We ran PET-OMat-S (machine-learned potential) on Ru4AsP (P4mm) and found that its average volume per atom is 14.3 Å³/atom.
When KI (Fm-3m) is calculated with PET-MAD-S 1.6+D3(BJ) (machine-learned potential), the average volume per atom is 42.8 Å³/atom. In the lab, it shows a volume of 43.78 Å³/atom (diffraction).
We ran PBEsol on Fe<sub>2</sub>SbTe (P-6m2, #187) and found that its average volume per atom is 16.8 Å³/atom.
We ran PBE+D3 on cubic cesium lead chloride (Pm-3m, #221) and found that its average volume per atom is 37.1 Å³/atom. Experimentally, it has a volume of 35.22 Å³/atom (diffraction).
We ran PBE on rubidium yttrium chromium oxide (RbYCr<sub>2</sub>O<sub>6</sub>) (P4/mmm, #123) (NM calculation) and found that its average volume per atom is 11.0 Å³/atom.
When scandium titanium nitride (Sc<sub>3</sub>TiN<sub>4</sub>) (Pm-3m, #221) is calculated with LDA, the average volume per atom is 10.4 Å³/atom.
We ran PBEsol on Cd<sub>2</sub>SeTe (P3m1, #156) and found that its average volume per atom is 31.2 Å³/atom.
We ran PBE+U on indium tin vanadium oxide (In<sub>2</sub>SnV<sub>3</sub>O<sub>8</sub>) (Cc, #9) and found that its average volume per atom is 12.9 Å³/atom.
We ran r2SCAN on cubic germanium telluride (Fm-3m, #225) and found that its average volume per atom is 26.6 Å³/atom. When it is measured, the volume is 26.81 Å³/atom (diffraction).
We ran MACE-MPA-0 (machine-learned potential) on SMoO6 (P4/mmm) and found that its average volume per atom is 11.9 Å³/atom. Experiment gives SMoO6 (C2/c) a volume of 14.08 Å³/atom (153 K, diffraction).
When Ag2HgSiO4 (Pc) (+0.8% uniaxial strain along [010]) is calculated with PBEsol, the average volume per atom is 14.0 Å³/atom.
We ran PBE on lithium zirconium molybdenum oxide (Li<sub>2</sub>ZrMoO<sub>6</sub>) (R3, #146) and found that its average volume per atom is 11.0 Å³/atom.
We ran PBE on yttrium gallium aluminum nitride (YGaAlN<sub>3</sub>) (Cm, #8) ([001] axis strained uniaxially by +1.5%) and found that its average volume per atom is 13.2 Å³/atom.
When hcp barium is calculated with PBEsol, the average volume per atom is 58.3 Å³/atom. As measured, Ba (Im-3m) has a volume of 63.44 Å³/atom (300 K, diffraction).
When rock-salt HfN (Fm-3m) is calculated with r2SCAN, the average volume per atom is 11.5 Å³/atom. In experiments on HfN (Fm-3m), the volume is 11.53 Å³/atom (diffraction).
When AgCrO2 (C2/m) (-1% biaxial strain in the (100) plane) is calculated with PBEsol, the average volume per atom is 11.4 Å³/atom. In the lab, unstrained AgCrO2 (R-3m) shows a volume of 11.90 Å³/atom (diffraction).
We ran PBEsol on CaI2 (Pnnm) and found that its average volume per atom is 39.8 Å³/atom.
When cobalt platinum boride (CoPtB) (Ima2, #46) is calculated with PBEsol, the average volume per atom is 10.3 Å³/atom.
We ran LDA on CdSSeZn (R3m, #160) and found that its average volume per atom is 22.8 Å³/atom.
We ran MACE-MPA-0 (machine-learned potential) on indium aluminum nitride (InAlN<sub>2</sub>) (P4/mmm, #123) and found that its average volume per atom is 11.0 Å³/atom.
When bcc nickel is calculated with MACE-MPA-0 (machine-learned potential), the average volume per atom is 10.9 Å³/atom. Experiment gives Ni (Fm-3m) a volume of 10.94 Å³/atom (293 K, diffraction).
When Ge<sub>2</sub>Pb<sub>2</sub>Sn (R3m, #160) is calculated with PBE, the average volume per atom is 34.0 Å³/atom.
When scandium niobate (P-4m2, #115) (under an applied pressure of 10 GPa) is calculated with PET-OMat-S (machine-learned potential), the average volume per atom is 10.4 Å³/atom.
When intermetallic ErPt<sub>5</sub> (P6/mmm, #191) ([11-20] axis strained uniaxially by -0.8%) is calculated with MACE-MPA-0 (machine-learned potential), the average volume per atom is 18.3 Å³/atom.